LaTaN₂O (Pmc2₁, no. 26) / vdW-DF3-opt2 / volume per atom: 13 A^3/atom
Ti2Mg (I4/mmm) / HISS / volume per atom: 19 A^3/atom
TiMoCu (P4/nmm), -0.75% biaxial strain in the (100) plane / DFT (PBEsol) / volume per atom: 14 A^3/atom
zinc-blende BeSe (F-43m), +3% biaxial strain in the (001) plane / r2SCAN-L / volume per atom: 18 A^3/atom
1T-ZrTe₂, +3% [1-100] uniaxial strain / HSE06+D3(BJ) / volume per atom: 28 A^3/atom
In₃AlSb₂As₂ (C2, no. 5), under an applied pressure of 1 GPa / DFT (PBEsol) / volume per atom: 29 A^3/atom
MnAlSi (P4/nmm, no. 129) / SevenNet-l3i5 (machine-learned potential) (remark: doubtful: it relaxed to a cell whose proportions differ from the given one's by over 8%) / volume per atom: 14 A^3/atom
Au3Cu (I4/mmm), -2.4% biaxial strain in the (100) plane / r2SCAN+D4 / volume per atom: 16 A^3/atom; vs measured: unstrained Au3Cu (Pm-3m): volume = 15.76 Å³/atom (diffraction)
BaO2 (Pa-3) / DFT (r2SCAN) / volume per atom: 19 A^3/atom; vs measured: BaO2 (I4/mmm): volume = 16.33 Å³/atom (diffraction)
C₂H₃AuClN (P2₁/m, no. 11) / HSE06+D3(BJ) / volume per atom: 14 A^3/atom
Ba₂La₂NaAgS₆ (Amm2, no. 38) / PBE0 / volume per atom: 27 A^3/atom
Hf3TaO (Pm-3m), +4.5% uniaxial strain along [110] / hybrid DFT (HSE06) / volume per atom: 18 A^3/atom